DFT results

crystal  symmetry  system  experimental value  theory  remark  result
rhombohedral KYIn2Cl6  R3, no. 146  Y-site Ti, on 1 of 4 sublattice sites  -  HSE06  doubtful  calculated maximum gap around the Fermi energy 2.631 eV
triclinic Ge8Ru2AsP7  P1, no. 1  intermediate pair  -  HSE06  -  calculated maximum gap around the Fermi energy 1.887 eV; calculated energy gap between occupied and unoccupied states 1.887 eV
Sc7AlN8  P2/m  neutral Sc vacancy (site 1 of 5), 32-atom cell  -  HSE06  -  calculated maximum gap around the Fermi energy 0.959 eV; calculated energy gap between occupied and unoccupied states 0.000 eV
Hg5ZnSeTe5  P1  neutral Zn-on-Hg antisite (site 3 of 5), 36-atom cell  -  HISS  -  calculated maximum gap around the Fermi energy 0.468 eV; calculated energy gap between occupied and unoccupied states 0.468 eV
monoclinic MgMoF5  C2/c, no. 15  neutral vacancy on the F sublattice (site 1 of 3), supercell size: 28 atoms  -  GW (G0W0@r²SCAN)  not the ground state; doubtful: the run may have ended in a false, metastable or unconverged electronic or spin state  calculated maximum gap around the Fermi energy 2.957 eV; calculated energy gap between occupied and unoccupied states 2.957 eV
tetragonal Sr2HFCl2  P-4m2, no. 115  Cl-site I, on 1 of 16 sublattice sites  -  PBE0  -  calculated maximum gap around the Fermi energy 6.225 eV; calculated energy gap between occupied and unoccupied states 6.225 eV
monoclinic gadolinium disilicate  P2_1/c, no. 14  neutral vacancy on the O sublattice (site 3 of 4), supercell size: 44 atoms  -  r2SCAN  -  calculated maximum gap around the Fermi energy 2.721 eV; calculated energy gap between occupied and unoccupied states 2.721 eV
orthorhombic HgZn2S2Te  Imm2, no. 44  -  -  HSE06  -  calculated maximum gap around the Fermi energy 0.977 eV; calculated energy gap between occupied and unoccupied states 0.977 eV
In5Ga2P5As2  Cm  -  -  r²SCAN+D3(BJ)  -  calculated maximum gap around the Fermi energy 0.582 eV; calculated energy gap between occupied and unoccupied states 0.582 eV
orthorhombic GaAl3As3Sb  Pmm2, no. 25  -  -  HSE06  -  calculated maximum gap around the Fermi energy 1.540 eV; calculated energy gap between occupied and unoccupied states 1.540 eV
orthorhombic ordered Cd0.75Zn0.25S  Amm2, no. 38  neutral vacancy on the S sublattice (next to 2 Cd and 2 Zn), supercell size: 32 atoms  -  HSE06  -  calculated maximum gap around the Fermi energy 1.824 eV; calculated energy gap between occupied and unoccupied states 1.824 eV
LaVO4  P21/c  In substituting for V, 25% In  LaVO4 (P21/c): optical gap = 3.4 eV (roughly, from a Tauc plot that assumes an indirect gap, at room temperature, by diffuse reflectance, on a polycrystal)  HSE06  -  calculated maximum gap around the Fermi energy 2.580 eV; calculated energy gap between occupied and unoccupied states 2.580 eV
monoclinic chromium phosphorus tetrasulfide  C2/m, no. 12  P-site As, on 1 of 6 sublattice sites  undoped CrPS4 (C2/m): optical gap = 1.4 eV (optical absorption edge)  DD-RSH-CAM  -  calculated maximum gap around the Fermi energy 2.202 eV; calculated energy gap between occupied and unoccupied states 2.202 eV; total spin moment per cell 18 μB; highest spin magnetic moment among all atomic sites 3.017 μB
Ag2CdZn3Ga2S8  P1  Ti substituting for Ga (site 2 of 2), 1 in 4  -  DD-r²SCANH  -  calculated maximum gap around the Fermi energy 2.437 eV; calculated energy gap between occupied and unoccupied states 2.437 eV; total spin moment per cell 1 μB; highest spin magnetic moment among all atomic sites 0.843 μB
orthorhombic ordered GaAs0.125Sb0.875  Amm2, no. 38  neutral As on the Sb site (site 1 of 4), supercell size: 32 atoms  -  r²SCANh  -  calculated maximum gap around the Fermi energy 0.630 eV; calculated energy gap between occupied and unoccupied states 0.630 eV
triclinic KHTe  P1, no. 1  Te-site Se (3-fold site), 25% Se doping  -  HISS  -  calculated maximum gap around the Fermi energy 1.438 eV; calculated energy gap between occupied and unoccupied states 1.438 eV
rhombohedral Sr2PAt  R-3m, no. 166  P-site Si, on 1 of 7 sublattice sites  -  DD-r²SCANH  doubtful  calculated maximum gap around the Fermi energy 1.451 eV
monoclinic Ga4Al3As7  C2, no. 5  neutral vacancy on the Al sublattice (site 1 of 2), supercell size: 28 atoms  -  LDA  doubtful: the moment doesn't fit the electron count, so bands are partly filled on this k-mesh  calculated maximum gap around the Fermi energy 0.693 eV; calculated energy gap between occupied and unoccupied states 0.000 eV
orthorhombic SnAl2O4  Ama2, no. 40  -  -  HSE06  -  calculated maximum gap around the Fermi energy 4.665 eV; calculated energy gap between occupied and unoccupied states 4.665 eV
tetragonal Al2CS  I-42d, no. 122  S-site As, on 1 of 10 sublattice sites  -  PBEsol  -  calculated maximum gap around the Fermi energy 1.219 eV; calculated energy gap between occupied and unoccupied states 0.000 eV
tetragonal disodium tetraselenide  I-42d, no. 122  Se-site Bi (4-fold site), on 1 of 32 sublattice sites  -  vdW-DF-cx  -  calculated maximum gap around the Fermi energy 0.637 eV; calculated energy gap between occupied and unoccupied states 0.000 eV
rutile tin(IV) oxide  -  Sn-site Pd, 6.25% Pd doping  undoped SnO2 (rutile, P42/mnm): band gap = 3.5 eV  rev-vdW-DF2  -  calculated maximum gap around the Fermi energy 1.145 eV; calculated energy gap between occupied and unoccupied states 1.145 eV
trigonal Ge6SSe4Te  P3m1, no. 156  neutral S on the Se site (site 1 of 4), supercell size: 36 atoms  -  r²SCANh  -  calculated maximum gap around the Fermi energy 0.603 eV; calculated energy gap between occupied and unoccupied states 0.603 eV
K2YSbS4  P2/m  -  -  HSE06  -  calculated maximum gap around the Fermi energy 2.211 eV; calculated energy gap between occupied and unoccupied states 2.211 eV